DFT results

Task: estimate the LDA result for Ta3Ir4Al in P4/mmm.
Answer: average DOS within approximately ±0.2 eV of the Fermi level 0.589 states/eV per atom

Task: estimate the GGA-PBEsol result for GaAl4As5 in I-4m2 (+2% strain applied along the [110] axis).
Answer: mean atomic volume 23.0 Å^3/atom

Task: estimate the N12-SX result for SnZnSi2O6 in R3 (at the lattice parameters of SnZnGe2O6) (remark: doubtful: the result may have an error that comes from the set-up or the analysis).
Answer: optical absorption threshold at 10 per micron 4.589 eV

Task: estimate the BEEF-vdW result for Na2ZnBr4 in Cmmm.
Answer: mean atomic volume 29.3 Å^3/atom
Experimentally, Na2ZnBr4 (Pnma) has a volume of 29.81 Å³/atom (diffraction).

Q: What does HSE give for MoRu5CoAl5 in I-4m2?
A: The calculated band gap E_g is 0.00 eV.

Task: estimate the LDA result for PtAg2CuIn2 in P3m1 (remark: doubtful: it includes the strain energy of another functional's geometry).
Answer: E_f -0.09 eV/atom

Task: estimate the GGA-PBEsol result for Cs4Ca4AsPSb2 in Ama2 (remark: doubtful).
Answer: hole effective mass (harmonic mean over directions) 3.494 m_e

Task: estimate the GGA-PBEsol result for MgFe3O4 in Pm-3m (uud spin arrangement).
Answer: average nearest-neighbor distance 2.122 Å

Task: estimate the GGA-PBEsol result for Zn3WN4 in I-42m.
Answer: B_0 161 GPa

Task: estimate the PET-OMat-S (machine-learned potential) result for Pb2FeSbO6 in Fm-3m (remark: not the ground state).
Answer: mean atomic volume 13.2 Å^3/atom

Task: estimate the LDA result for Pt2Ge2SSe3 in I4/mmm (at 4 GPa).
Answer: average DOS within approximately ±0.2 eV of the Fermi level 0.400 states/eV per atom

Task: estimate the PBEsol+DMFT result for Co2AgCu in P4mm.
Answer: largest long-lived d-shell local moment in the paramagnetic state 1.041 μB, largest instantaneous d-electron local moment 1.671 μB and quasiparticle mass enhancement 2.952

Task: estimate the PBEsol+SOC result for BaNi3Si in P4/nmm.
Answer: average DOS within approximately ±0.2 eV of the Fermi level 0.828 states/eV per atom

Q: What does r²SCAN give for a 2D form of Au2BrI?
A: The calculated band gap E_g is 1.08 eV.

Q: What does PET-OMat-S (machine-learned potential) give for Mn5Fe2Pt3 in P4/mmm (remark: doubtful: it relaxed to a cell whose proportions differ from the given one's by over 8%)?
A: The G_VRH is 52.42 GPa, the VRH-averaged elastic modulus E is 137.2 GPa, the C11 is 150.4 GPa, the C12 is 88.75 GPa, the C13 is 112.8 GPa and the C33 is 152.8 GPa.

Q: What does PBEsol+DMFT give for Cu2PbS2Te in Imm2 (at 1.5 GPa)?
A: The largest long-lived d-shell local moment in the paramagnetic state is 0.020 μB, the largest instantaneous d-electron local moment is 0.439 μB and the quasiparticle mass enhancement is 1.009.